We ran r2SCAN+D3(BJ) on MoW3S8 (Imm2) and found that its volume per atom is 18 Å³/atom.
When wurtz-stannite copper zinc silicon sulfide (under uniaxial strain of +1.5% in the [001] direction) is calculated with DFT (PBEsol), the volume per atom is 18 Å³/atom. When unstrained Cu2ZnSiS4 (Pmn21) is measured, the volume is 18.26 Å³/atom (296 K, diffraction).
We ran rev-vdW-DF2 on Xe (P63/mmc) and found that its volume per atom is 60 Å³/atom.
We ran r2SCAN-L on V4Pt (Fmmm) (at 12 GPa) and found that its volume per atom is 13 Å³/atom.